Calculated properties

Within G0W0@r2SCAN (with r2SCAN's spin-orbit coupling added), CaZn2P2 in P-3m1 is found to have a theoretical E_g^dir (G0W0+SOC) of 2.01 eV and a theoretical E_g,dir − E_g (G0W0+SOC) of 0.26 eV.

Within r²SCAN, TiNd₂CeO₇ in Cmc2₁ is found to have a compression modulus of 124 GPa.

Within r²SCAN, BeLiSb in F4̄3m (temperature: 300, grain: 50) is found to have a phonon thermal conductivity κ_ph in the direction where it is highest, from the Boltzmann equation with r2SCAN at room temperature of 10.11 W/(m·K), a 300 K lattice thermal conductivity (LTC) in the lowest-κ direction from r2SCAN Boltzmann transport calculations of 10.11 W/(m·K), a lattice thermal conductivity anisotropy ratio κ_max/κ_min at room temperature (BTE, r2SCAN) of 1.00, an average lattice thermal conductivity κ_L at room temperature without isotope scattering (Boltzmann transport equation, r2SCAN) of 10.28 W/(m·K), a r2SCAN BTE mode-averaged phonon linewidth normalized by frequency at room temperature of 1.8 % and a phonon MFP at 50% of cumulative κ_L at room temperature from the Boltzmann transport equation with r2SCAN of 45.9 nm.

Within r2SCAN+rVV10, LaPbLiCl₆ in P3 is found to have a ΔH_f of -2.21 eV per atom.

CoZrLiH₅ in Imm2 was studied in r²SCAN, where its ΔH_f equals -0.35 eV per atom.

Mg₂Ca₃P₈ in C2/m was studied in r2SCAN+rVV10, where its static dielectric constant κ equals 16.3.

In₃TlAu₃La in Pmm2 was studied in r²SCAN, where its calculated density equals 10.91 g/cm3, its energy above the lowest-energy combination of other phases equals 47 meV per atom, its E_coh per atom equals 3.41 eV per atom and its density of states at the Fermi level equals 0.41 per eV per atom.

ZrInCl₄F in C2/m was studied in r2SCAN+rVV10 with independent particles and G0W0's gap, at long wavelengths, where its long-wavelength birefringence in the independent-particle approximation equals 0.200 and its zero-frequency IPA refractive index n(0) equals 1.89.

Within r²SCAN, Cd₂CaSb₂ in P3̄m1 is found to have a net magnetization of 0.00 μB/atom.

palladium(II) bromide (PdBr₂) in P2₁/c was studied in rev-vdW-DF2, where its volume equals 26.2 A^3/atom. As measured, PdBr2 (C2/c) has a volume of 27.39 Å³/atom (diffraction).

Within linear response in PBEsol, β-tin-type InSb in I-4m2 is found to have an electron-phonon coupling strength of 1.03.

Tl₄Zr₃ in P4/mbm was studied in r²SCAN, where its volume equals 24.7 A^3/atom.

calcite-type scandium borate in R3̄c was studied in r2SCAN+rVV10, where its volume equals 9.9 A^3/atom. In the lab, it shows a volume of 9.93 Å³/atom (diffraction).

Within r²SCAN, dinickel germanide (Ni₂Ge) in Pnma is found to have an integrated solar absorptance A_sol of an optically flat surface of 43 %, a localized surface plasmon resonance quality factor −ε_1/ε_2 at 633 nm of 0.09, a reflectance at 633 nm of 52 %, a visible light transmission (VLT) at 10 nm film thickness of 29 % and an absolute reflectance anisotropy between polarizations at 633 nm of 6 points.

Be₂Pd₂Y in P4/mmm was studied in r²SCAN, where its net magnetization equals 0.00 μB/atom.

Within r²SCAN, Heusler InCu₂Lu in Fm3̄m is found to have an electron-phonon resistivity at 300 K of 14.0 uOhm cm.

Cd₂BiHoO₆ in R3 (gap: HSE06, wavelength: 589, thickness: 500) was studied in PBE with independent particles and HSE06's gap, at long wavelengths, where its zero-frequency IPA refractive index n(0) equals 2.16 and its long-wavelength birefringence in the independent-particle approximation equals 0.047.

Within r2SCAN+rVV10, AuHgRbSe₂ in Cmme is found to have a calculated density of 7.32 g/cm3, an energy above the lowest-energy combination of other phases of 26 meV per atom and an E_coh per atom of 2.74 eV per atom.

Cs₂In₂Te₆O₁₆ in P1̄ was studied in HSE06, where its theoretical band gap E_g equals 4.42 eV.

Within r²SCAN, sodium sulfide (Na₂S) in P4/nmm is found to have a net magnetization of 0.00 μB/atom.

Within HSE06, Al₃Zn₂Sb₃Se₂ in Imm2 is found to have a net magnetization of 0.00 μB/atom.

Ir₂CaP₂ in P3₂21 was studied in r2SCAN+rVV10, where its effective mass of electrons equals 1.05 m₀.

zinc cadmium thiocyanate (CdZn(SCN)₄) in C2 was studied in G0W0@r2SCAN, where its theoretical E_g,dir − E_g (G0W0, no excitonic effects) equals 0.00 eV.

AgCa₂NaSb₂ in Pmn2₁ was studied in HSE06, where its theoretical smallest direct gap equals 1.04 eV, its calculated density equals 4.69 g/cm3 and its energy above the lowest-energy combination of other phases equals 21 meV per atom.

La2BC2 in I4/mmm was studied in GGA-PBE, where its ΔH_f equals -0.29 eV per atom.

strontium thiocyanate (Sr(SCN)₂) in C2/m was studied in r²SCAN, where its volume equals 20.1 A^3/atom. Measurements on Sr(SCN)2 (C2/c) find a volume of 19.12 Å³/atom (diffraction).

Within anisotropic Eliashberg theory in PBEsol, LaGaSb2 in C2221 is found to have an anisotropic Eliashberg T_c of 0.0 K.

ScTl₂NaBr₆ in Fm3̄m was studied in r²SCAN, where its hole density-of-states effective mass equals 8.045 m₀, its splitting between the top two valence bands at the VBM equals 0.50 eV, its electron–hole mass asymmetry (larger mean mass divided by smaller) equals 1.93 and its larger of the average electron and hole effective masses equals 3.08 m₀.

ZnSiAs2 in Pna21 was studied in HSE06, where its theoretical band gap E_g equals 1.71 eV. Experimentally, ZnSiAs2 (chalcopyrite, I-42d) has a band gap of 1.7 eV (300 K, direct).

IrRuV₂ in I4/mmm was studied in GGA-PBE, where its ΔH_f equals -0.33 eV per atom.

Within r²SCAN, Pb₂SrF₆ in I4/mmm is found to have an ε_inf of 2.82, a frequency of the softest optical mode at the Brillouin-zone center of 54 cm^-1, a highest phonon frequency at Γ with the non-analytical term correction of 357 cm^-1 and a mean polar phonon frequency of 111 cm^-1.

Within r²SCAN, Co3In2S2 in R-3m is found to have a calculated density of 7.03 g/cm3, an energy above the lowest-energy combination of other phases of 74 meV per atom, an E_coh per atom of 3.88 eV per atom and a density of states at the Fermi level of 0.07 per eV per atom.